Calculated properties

| crystal | space group | system | method | remark | result | lab value |
|---|---|---|---|---|---|---|
| As₂O₇Sr₂ | C2/m | - | r2SCAN | - | V/N 16.2 Å3/atom | - |
| Si₃SnTh₂ (001) surface | Imm2 | - | r²SCAN+rVV10 | - | surface energy 0.71 J m⁻² | - |
| AsInO₄ | P2/c | - | r²SCAN+rVV10 | - | ρ_calc 6.59 g/cm³; atomization energy per atom 4.46 eV/atom | - |
| F₅I | I4 | - | vdW-DF-cx | - | ΔEf -1.65 eV/atom | - |
| C₃Gd₂N₆ | C2/m | Hᵢ center | r2SCAN | - | H–host binding energy for a single guest atom -1.65 eV; ΔV on adding one H atom 1.7 Å^3; change in the cell's net magnetic moment due to a single hydrogen interstitial 0.02 Bohr magnetons | - |
| AsCuEu₂F₂ | R3m | - | r2SCAN | - | calculated bandgap 0.00 eV | - |
| IRu₂Y₂ | P-6m2 | - | r2SCAN | - | ΔEf -0.64 eV/atom | - |
| RbSnCl3 | Pnma | - | r²SCAN+rVV10 | - | ΔEf -1.69 eV/atom | - |
| AuCsI₄O₁₂ | C2 | - | HSE06 | - | calculated bandgap 3.70 eV | band gap 2.6 eV |
| Au₃KSn₃ | Pmmn | - | r2SCAN | - | ρ_calc 9.62 g/cm³; formation energy ΔEcp relative to the most competing phases -9 meV/atom; atomization energy per atom 3.26 eV/atom; N(EF) 0.35 per eV per atom | - |
| CsHN₂Si | Cmce | - | r²SCAN+rVV10 | - | ρ_calc 4.14 g/cm³; atomization energy per atom 4.34 eV/atom | - |
| BaSe₂ | C2/c | - | r²SCAN+rVV10 | - | magnetization M 0.00 Bohr magnetons per atom | - |
| CaY2Cu3Si3 | P3m1 | (0001) surface | r2SCAN | - | surface energy 1.23 J m⁻² | - |
| Mg₂Ni₂Ti | I4/mmm | - | r2SCAN | - | magnetization M 0.00 Bohr magnetons per atom | - |
| CN₂Na₂ | C2/m | - | r2SCAN | - | ρ_calc 2.24 g/cm³; formation energy ΔEcp relative to the most competing phases -161 meV/atom; atomization energy per atom 4.45 eV/atom | - |
| KRbS | Pnma | - | an estimate of Eu²⁺'s light (r²SCAN+U ΔSCF and a learned potential's force constants) | - | estimated energy difference between the Eu(II) absorption and emission maxima 0.28 eV; estimated spectral width of the luminescence band of divalent europium at 300 K 206 meV | - |
| NiPdO4 | P21/c | - | r²SCAN+rVV10 | - | magnetization M 0.00 Bohr magnetons per atom | - |
| Ge₃Mo₅ | I4/mcm | - | r2SCAN | - | ΔEf -0.10 eV/atom | - |
| K3Pb2F11 | I4/m | - | r2SCAN | - | ΔEf -2.50 eV/atom | - |
| CaMg2Cl6 | R-3 | - | r²SCAN+rVV10 | - | calculated minimum direct energy gap 6.13 eV | - |
| Ac3Mg3Ni2Zn | P-62m | (10-11) surface, no spin | r2SCAN | - | surface energy 0.85 J m⁻² | - |
| −2%-strained GaN heterostructure with two AlN monolayers and then four GaN/AlN monolayer pairs, a top layer of HfN and indium in plane 4 of the channel | - | - | PBEsol | planes in order from the GaN | average barrier height 0.987 eV; smallest out-of-plane buckling of a nitride atomic layer 0.59 Å; depth of the two-dimensional electron system (2DES) 7.87 Å | - |
| GeRhTh (210) surface | Pnma | - | r2SCAN | - | surface energy 1.03 J m⁻² | - |
| Sr in 4 nm of Ga19In17N36 | - | - | VASP (PBE+U) | - | defect energy level relative to the valence band maximum 0.7518 eV; log10 of the nonradiative SRH lifetime -8.40 s; IQE at 1000 A/cm² 27.5 % | - |